Calculated properties

C18H12AuS12 (space group P-1)
functional: r2SCAN+D3(BJ)
density: 2.461 g cm⁻³
average nearest-neighbor distance: 1.375 Å
a-axis lattice constant: 6.374 Å
unit-cell parameter b: 7.338 Å
unit-cell edge length c: 12.11 Å
average distance from the Au site to its 4 nearest neighbors: 2.359 Å
lab value: a = 6.413, b = 7.551, c = 12.154 Å (synchrotron X-ray powder diffraction, on the paper's own axes)

CrTa2 (space group I4/mmm), -0.5% uniaxial strain along [110]
functional: DFT-PBEsol
electronic DOS in a window of about ±0.2 eV centered on the Fermi energy: 1.135 states/eV per atom
average Fermi velocity: 3.916 10⁵ m/s
elastic strain energy: 0.036 meV/atom
uniaxial stress σ (positive in tension): -0.368 GPa

V4C2AsSe (space group P-6m2)
functional: GAM
heat of formation: -0.1 eV per atom

Sr2Sc2O5 (space group P4/mmm)
functional: MS2
heat of formation: -3.3 eV per atom